Simulation summary

We ran HISS+SOC on monoclinic BiAs3Se6 in P2_1/m, #11 and found that its theoretical band gap Eg is 0.92 eV.

We ran HSE06 on substitutional As on the O site (AsO) (site 5 of 5) in B-type Y2O3 (1 in 18) and found that its theoretical max. energy gap near EF is 2.175 eV, its theoretical energy separation between the highest filled and lowest empty states is 1.527 eV, its net magnetic moment of the simulation cell (spin only) is 1 μB and its maximum local spin moment is 0.444 μB. When undoped Y2O3 (cubic, Ia-3) is measured, the band gap is 5.6 eV.

When the hexagonal Ni5Cr(10-10) surface in P-62m, #189 (3.7 Å film) is calculated with PBEsol, the mean nearest-neighbour distance is 2.372 Å, the slab thickness d between the centres of the outermost atoms is 2.362 Å and the closest atom–atom distance is 2.348 Å.

We ran HSE06 on the (110) surface of Y5Bi4Se in I4/m (6.9 Å film) and found that its work function φ is 3.68 eV.

When orthorhombic Sn2AuPd8 in Immm, #71 is calculated with PBEsol, the Debye temperature from elastic constants is 257.1 K.

When the rhombohedral RbHS(11-20) surface in R3m, #160 (12.9 Å film) is calculated with HSE12s, the theoretical band gap Eg is 3.91 eV.

We ran r²SCAN on the neutral Ti vacancy (VTi) in tetragonal Ti2LaKO6 in P4/mmm, #123 (40-atom cell, from the pure elements) and found that its ΔEf is 15.80 eV.

When substitutional Hg on the Li site (HgLi) in rhombohedral LiSbF6 in R-3, #148 (1 in 4) is calculated with r²SCAN (remark: doubtful), the unit-cell edge length a is 5.216 Å.

We ran PBEsol+D3(BJ) on LiAlSe2 in I-42d and found that its theoretical max. energy gap near EF is 3.063 eV and its theoretical energy separation between the highest filled and lowest empty states is 3.063 eV. As measured, LiAlSe2 (Pna21) has a band gap of 3.6 eV (powder, optical band gap).

We ran PBEsol+DMFT on the triclinic Ti2V2O7(0 1 0) surface in P-1, #2 (5.0 Å film) and found that its maximum long-time d-shell magnetic moment in the paramagnetic phase is 1.946 μB and its highest instantaneous on-site magnetic moment of the d electrons is 2.179 μB.

When Ir5Pd in P-3m1 is calculated with BLYP, the D(E) averaged from about 0.2 eV below to about 0.2 eV above EF is 1.032 states/eV per atom.

When cubic MnSb2 in Pa-3, #205 is calculated with SevenNet-0 (machine-learned potential), the polycrystalline P-wave velocity is 3.410 km s⁻¹, the polycrystalline shear wave velocity is 1.845 km s⁻¹ and the Debye temperature from elastic constants is 220.9 K.

We ran r²SCAN+D3(BJ) on the neutral S vacancy (VS) (next to 1 Pt and 2 Sn) in monoclinic PtSn2TiS8 in P2/m, #10 (24-atom cell) and found that its D(E) averaged from about 0.4 eV below to about 0.4 eV above EF is 0.184 states/eV per atom.

When cubic Hg4Po3Te in Pm-3m, #221 is calculated with PBEsol, the atomic volume is 28.7 Å³/atom.

When substitutional Hg on the Zn site (HgZn) in wurtzite-stannite SnZnCu2S4 (1 in 4) is calculated with HISS+SOC, the theoretical max. energy gap near EF is 1.607 eV and the theoretical energy separation between the highest filled and lowest empty states is 1.607 eV.

When substitutional As on the Si site (AsSi) (next to 3 Pd, 1 Si and 5 Ti) in monoclinic PdTi2Si2 in C2/m, #12 (1 in 12) is calculated with LDA, the D(E) averaged from about 0.4 eV below to about 0.4 eV above EF is 0.632 states/eV per atom.